Computed values

We ran r2SCAN meta-GGA on Sr₃PtN₂S₂ (P4̄m2, #115) and found that its ΔEf is -1.27 eV atom⁻¹. When V₂AlAs₃ (P2₁, #4) is calculated with r²SCAN+rVV10, the ΔEf is -0.59 eV atom⁻¹. When Ra₂ThMoO₆ (Fm3̄m, #225) is calculated with HSE06 hybrid DFT, the ΔEf is -2.83 eV atom⁻¹. In the lab, CoSb (P63/mmc) shows a formation enthalpy of -39.2 kJ/mol (at 298 K, by direct synthesis calorimetry). When NiAs-type cobalt monoantimonide is calculated with r2SCAN meta-GGA, the ΔEf is -0.03 eV atom⁻¹. When Fe3Al (Fm-3m) is measured, the formation enthalpy is -78 kJ/mol (assessed experimental data). We ran r2SCAN meta-GGA on Fe3Al (Pm-3n) and found that its ΔEf is -0.11 eV atom⁻¹. When La₂PdSiO₆ (P2₁/c, #14) is calculated with r²SCAN+rVV10, the ΔEf is -2.97 eV atom⁻¹. We ran r²SCAN+rVV10 on V₂SiSe₅ (P1, #1) and found that its ΔEf is -0.78 eV atom⁻¹. When Zn₂Al₂O₅ (Pmc2₁, #26) is calculated with r2SCAN meta-GGA, the ΔEf is -2.55 eV atom⁻¹. When CsFe₃W₂O₁₁ (P321, #150) is calculated with r²SCAN+U, the ΔEf is -1.88 eV atom⁻¹. When In₅BiSe (P1̄, #2) is calculated with r2SCAN meta-GGA, the ΔEf is -0.17 eV atom⁻¹. When MnTeCl₆ (Pnn2, #34) is calculated with r²SCAN+rVV10, the ΔEf is -1.08 eV atom⁻¹. When Ir₂VO₇ (P2₁/c, #14) is calculated with r²SCAN+rVV10, the ΔEf is -1.41 eV atom⁻¹. When Mn5Fe5Si6 (Amm2) is calculated with r2SCAN meta-GGA, the ΔEf is -0.34 eV atom⁻¹. When GeS₃ (Pnma, #62) is calculated with r²SCAN+rVV10, the ΔEf is -0.24 eV atom⁻¹. When Bi₂CrSbS₆ (P2₁/c, #14) is calculated with r²SCAN+rVV10, the ΔEf is -0.54 eV atom⁻¹. When ScAlP (Cmme, #67) is calculated with r²SCAN+rVV10, the ΔEf is -1.10 eV atom⁻¹.